In3GaP2As2 [Amm2, no. 38] (+1.12% shear strain between [100] and [010]) was studied in PBEsol, where its lowest optical phonon at the zone centre (negative if imaginary) equals 43.60 cm⁻¹. MgAg5 [F-43m] was studied in MACE-MPA-0 (machine-learned potential), where its volume equals 19.7 Å³ per atom. Within HSE06, Al3NPAs [Imm2, no. 44] is found to have a computed smallest direct gap of 1.224 eV. Within r²SCAN+rVV10, Sn2HfSiO6 [R3, no. 146] (-2% biaxial strain in the (0001) plane) is found to have a volume of 14.8 Å³ per atom. ZrTi2W [P4/mmm, no. 123] was studied in EAM (force field), where its bulk modulus equals 156 GPa. CuTlO2 [R-3m, no. 166] was studied in r²SCAN+rVV10, where its volume equals 15.1 Å³ per atom. Within PET-OMat-S (machine-learned potential), RbVCl6 [C2/m, no. 12] (remark: doubtful: it relaxed to a cell whose proportions differ from the given one's by over 8%; without LO-TO splitting) is found to have a highest zone-center phonon of 343 cm⁻¹. K4Cu4SeS3 [Imm2] (+1.2% biaxial strain in the (010) plane) was studied in r²SCAN, where its lowest optical phonon at the zone centre (negative if imaginary) equals 59.90 cm⁻¹. GaBNP [P3m1] (-3.6% biaxial strain in the (0001) plane) was studied in BLYP, where its electron effective mass equals 0.23 electron masses. Within LDA, MoCu2Al [P63/mmc] (remark: doubtful: it includes the strain energy of another functional's geometry) is found to have a formation energy of 0.19 eV per atom. Within r²SCAN+rVV10, ThCr2Si2-type LaCo2Si2 [I4/mmm, no. 139] is found to have a density of states within about 0.2 eV of the Fermi level of 0.588 states/eV per atom. RbCd4P2As [R-3m, no. 166] (+0.5% biaxial strain in the (0001) plane) was studied in PBEsol (remark: without LO-TO splitting), where its highest zone-center phonon equals 271 cm⁻¹. Within LDA, MnAl2S2Se2 [P1, no. 1] is found to have a formation energy of -0.88 eV per atom. TiPd5Zn [P4/mmm] was studied in HSE06, where its density of states within about 0.2 eV of the Fermi level equals 0.352 states/eV per atom, its shear modulus (Hill average) equals 55.02 GPa, its Young's modulus (Hill average) equals 146.8 GPa, its elastic constant C11 equals 223.2 GPa, its elastic constant C12 equals 100.5 GPa and its elastic constant C13 equals 132.0 GPa. As measured, unstrained LuVO4 (I41/amd) has a band gap of 3.76 eV (optical absorption). Within HSE06, scheelite-type lutetium vanadate [I4_1/a, no. 88] (-1.2% biaxial strain in the (110) plane) is found to have a computed band gap of 4.10 eV. Within revTPSS, LaAuCu2 [R3m] is found to have a density of states within about 0.2 eV of the Fermi level of 0.623 states/eV per atom and a mean Fermi velocity of 4.393 10⁵ m/s. SrAgPO4 [I-4, no. 82] was studied in r²SCAN (remark: without LO-TO splitting), where its highest zone-center phonon equals 1008 cm⁻¹. As measured, SiS2 (bulk chain structure of edge-sharing tetrahedra, Ibam) at ambient pressure has a highest zone-centre phonon of 630 cm⁻¹ (Raman). Within r²SCAN+D3(BJ), CdI2-type SiS2 [P-3m1] (at 1.5 GPa) (remark: without LO-TO splitting) is found to have a highest zone-center phonon of 583 cm⁻¹. Within HSE06, Ge3Si5C8 [P3m1, no. 156] is found to have a computed band gap of 2.31 eV. Within r²SCAN, LaGaSe2 [P21] is found to have a lattice constant a of 4.183 Å, a lattice constant b of 6.897 Å, a lattice constant c of 7.285 Å, a density of 6.021 g/cm³, a mean distance to the nearest neighbour of 2.682 Å and a β of the conventional cell of 105.8 °. Within HSE06, AuAg4Sb [P2/m, no. 10] is found to have a volume of 18.8 Å³ per atom. CaCo2O6 [P-31m, no. 162] was studied in MACE-MPA-0 (machine-learned potential) (remark: doubtful: it relaxed to a cell whose proportions differ from the given one's by over 8%), where its volume equals 11.4 Å³ per atom. LuNbO4 (lutetium orthoniobate) [F-43m, no. 216] was studied in PBEsol+D3(BJ)-ATM, where its electron effective mass equals 1.07 electron masses. SnGe2O6 [P-31m, no. 162] was studied in r²SCAN, where its static dielectric constant equals 12.2.